DFT results

Ga3RuSc (space group Pm-3m), Ga-site Sn (14-fold site), 1/18 substitution by r²SCAN → ΔE_sub 0.00 eV
Cr3VW2 (space group P4/mmm) by MACE-MPA-0 (machine-learned potential) → elastic modulus C44 89.99 GPa, ν (Hill average) 0.347, v_L (polycrystal) 6.470 km/s, transverse acoustic velocity v_T in polycrystalline form 3.135 km/s, Θ_D (elastic) 440.2 K
Fe3SnTa2 (space group P63/mmc), neutral missing Ta atom, 36-atom supercell by r²SCAN → average outward movement of the atoms coordinating the defect site 0.000 angstrom, maximum change in position of a host atom 0.173 angstrom
Al6GaP6Sb (space group Cm) by GGA-PBEsol → average DOS within approximately ±0.4 eV of the Fermi level 0.068 states/eV per atom
Fe3Pt2Ni (space group C2/m), (100) surface, 12.8 Å film by GAM (remark: doubtful: it includes the strain energy of another functional's geometry) → surface energy γ 1.37 J/m²
YNi2Zn3 (space group P6/mmm), Sr substituting for Y, 1 in 6 by OFR2 → average DOS within approximately ±0.4 eV of the Fermi level 0.587 states/eV per atom
Ca5Ir3O12 (space group P-62m) by GGA-PBEsol → formation energy per atom -2.03 eV/atom
Ga4In4Se7Te (space group Pm), In-site Pb (site 1 of 4), 1/8 substitution by GAM (remark: doubtful: it includes the strain energy of another functional's geometry) → ΔE_sub 1.01 eV
AuSbSn2 (space group R-3m) by HSE → computed bandgap energy 0.00 eV
SiTeV (space group P4/nmm), Te-site I, 1/8 substitution by PBEsol+DMFT → largest long-lived d-shell local moment in the paramagnetic state 0.455 μ_B, largest unscreened (instantaneous) d-shell local moment 1.952 μ_B
CuGa4Y5 (101) surface (space group P4/mmm), thickness t = 13.7 Å by HISS → average DOS within approximately ±0.2 eV of the Fermi level 0.466 states/eV per atom
LiPF6 (space group Fm-3m), (110) surface, 12.9 Å film by optB88-vdW → computed bandgap energy 7.06 eV
Cd3S2Se (space group P63mc), neutral missing Se atom, 36-atom supercell, elemental reference states by r²SCAN → formation energy 2.96 eV
iridium monosilicide (010) surface (space group P21/c), thickness t = 6.8 Å by HSE → average DOS within approximately ±0.2 eV of the Fermi level 0.203 states/eV per atom
MgAu14Al (space group P4/mmm), neutral Au vacancy (site 5 of 5), 32-atom cell by r²SCAN → average outward movement of the atoms coordinating the defect site -0.063 angstrom, maximum change in position of a host atom 0.186 angstrom
BaF6Os (11-20) surface (space group R-3), thickness t = 3.7 Å by HISS → CBM depth below vacuum 3.80 eV
Cu2CdSiS4 (space group Pmn21), Gd substituting for Cd, 1 in 4 by PBE0 → computed electronic gap between occupied and empty levels 0.000 eV
CrMg6MnO8 (space group P4/mmm), neutral O self-interstitial, 32-atom supercell by HSE → average DOS within approximately ±0.4 eV of the Fermi level 0.016 states/eV per atom, total spin magnetic moment of the cell 16 μ_B, maximum site-projected spin moment 4.299 μ_B
GaLiS4Zn2 (space group I-42m), Zn-site Al, 1/8 substitution by AM05 (remark: doubtful: it includes the strain energy of another functional's geometry) → ΔE_sub 0.99 eV
AuBiCa2 (110) surface (space group Fm-3m), thickness t = 7.9 Å by HSE12 (remark: doubtful: it includes the strain energy of another functional's geometry) → surface energy γ 0.59 J/m²
CoITe, neutral antisite Te on the I sublattice in a sheet, 36-atom supercell by GGA-PBEsol (remark: doubtful: the moment doesn't fit the electron count, so bands are partly filled on this k-mesh) → total spin magnetic moment of the cell 0.741 μ_B, maximum site-projected spin moment 0.163 μ_B
SSe3SnZn2 (space group Cm) by PET-MAD-S 1.6 (machine-learned potential) → transverse acoustic velocity v_T in polycrystalline form 2.253 km/s, Θ_D (elastic) 255.6 K
ordered In0.5Al0.5P (space group Cm), neutral missing In atom (site 3 of 3), 36-atom supercell by r²SCAN → computed widest band gap in the vicinity of the Fermi level 0.764 eV, computed electronic gap between occupied and empty levels 0.000 eV [measured: In0.5Al0.5P (zincblende random alloy, F-43m): smallest direct gap = 2.6 eV (film, low-temperature optical absorption)]
Al2Ca3Ga4 (010) surface (space group C2/m), thickness t = 4.4 Å by HSEsol → average DOS within approximately ±0.2 eV of the Fermi level 0.548 states/eV per atom